Calculations on Ge$_{2}$BiSb$_{3}$Te$_{8}$ (space group Pm) with MACE-MPA-0 (machine-learned potential) yield a ΔH$_{f}$ of -0.03 eV/atom. With PW91, we obtain for ordered Sn$_{0.625}$Si$_{0.375}$ (space group P3m1) (-1.5% (0001) biaxial strain) a mean atomic volume of 29.8 A^3/atom. Calculations on HfNi$_{2}$Si$_{2}$ (space group I4/mmm) with DFT (PBEsol) yield a mean atomic volume of 13.2 A^3/atom. In the lab, InN (P63mc) shows a Vickers hardness of 11.2 GPa and a Debye temperature of 660 K (298 K). In the lab, InN (P63mc) shows a C44 of 55 GPa (film, grazing-incidence inelastic x-ray scattering). With DFT (PBE), we obtain for InN a C$_{44}$ of 43.61 GPa, a Voigt-Reuss-Hill Poisson ratio ν$_{VRH}$ of 0.311, an empirically predicted hardness H$_{V}$ of 7.274 GPa, a polycrystalline P-wave velocity of 5.201 km/s, a polycrystalline transverse sound velocity of 2.723 km/s and a θ$_{D}$^el of 356.5 K. With DFT (PBEsol), we obtain for Fe2CoPt3Ni2 (space group Pmm2) (+0.5% biaxial strain in the (001) plane) a longest Pt bond length in the first coordination shell of 2.644 angstrom and a lattice strain perpendicular to the (001) planes of -0.534 %. With DFT (PBEsol), we obtain for La$_{3}$TlC (space group Pm$\bar{3}$m) a free-carrier plasma energy averaged over all directions of 2.983 eV, a directionally averaged resistivity–mean free path product of 21.61 10⁻¹⁶ Ω m², a Voigt-Reuss-Hill Poisson ratio ν$_{VRH}$ of 0.249, a polycrystalline P-wave velocity of 3.781 km/s, a polycrystalline transverse sound velocity of 2.187 km/s and a θ$_{D}$^el of 239.4 K. With r2SCAN meta-GGA, we obtain for MnFe$_{2}$NiB$_{2}$ (space group Fmm2) (+5.4% shear, axes [100] and [010]) a total magnetic moment per atom of 1.19 Bohr magnetons per atom. Calculations on SeMoO6 (space group Amm2) with rev-vdW-DF2 yield a ΔH$_{f}$ of -1.10 eV/atom. With DFT (PBEsol), we obtain for Na2VOsO6 (space group R-3) a ΔH$_{f}$ of -1.83 eV/atom. Calculations on PSe (space group P$\bar{3}$m1) ([11$\bar{2}$0] axis strained uniaxially by +0.75%) with PBE+D3(BJ) yield a calculated electronic band gap of 0.00 eV. Calculations on NbZrCN (space group P4/mmm) ([100] axis strained uniaxially by -1%) with DFT (PBEsol) yield a calculated electronic band gap of 0.00 eV. With DFT (PBEsol), we obtain for HfZr$_{2}$Cr (space group Pmmm) (-1% (010) biaxial strain) a lattice constant a of 3.265 angstrom, a unit-cell parameter b of 4.829 angstrom, a cell parameter along the c axis of 4.828 angstrom, a density ρ of 9.006 g/cm^3, a mean nearest-neighbour distance of 2.914 angstrom and a d$_{min}$(Cr–first shell) of 2.914 angstrom.